DFT results

| crystal | space group | system | method | remark | result | experiment |
|---|---|---|---|---|---|---|
| NaCl-type SnS | - | - | DFT-PBEsol | - | volume 23.7 A^3/atom | volume 24.39 Å³/atom (diffraction) |
| orthorhombic NiGe | - | biaxial ε$_{∥}$ = -1%, (010) plane | MACE-MPA-0 (machine-learned potential) | - | strain energy 0.935 meV per atom; average in-plane stress (σ$_{xx}$ + σ$_{yy}$)/2 (tensile > 0) -1.078 GPa | - |
| NiRu | Pm-3m | - | DFT-PBE | - | DOS within ~0.2 eV of E$_{F}$ 1.208 states/eV per atom; mean magnitude of the group velocity on the Fermi surface 4.027 10⁵ m/s | - |
| VWSi$_{2}$ | Pmm2, orthorhombic | biaxial ε$_{∥}$ = +3.6%, (010) plane | DFT-PBE | - | cell length a 3.153 Å; lattice constant b 3.599 Å; lattice parameter c 5.141 Å; volumetric mass density 8.282 g/cm³; average nearest-neighbor distance 2.503 Å; shortest V–X distance (X in the first shell) 2.482 Å | - |
| LiSbTe$_{2}$ | P$\bar{3}$m1, trigonal | uniaxially strained by -3% along [0001] | MACE-MPA-0 (machine-learned potential) | without LO-TO splitting | ω$_{max}$(Γ) 224 cm-1 | - |
| In$_{2}$GeSiO$_{7}$ | Cm, monoclinic | uniaxially strained by -3% along [100] | HSE06@PBE | - | theoretical smallest direct gap 4.414 eV | - |
| NiCrO4 | Pnma | - | PBEsol+U | - | magnetization M 0.33 μB/atom | - |
| cubic perovskite NbSrO$_{3}$ | - | - | LDA+SOC | - | theoretical bandgap 0.00 eV | - |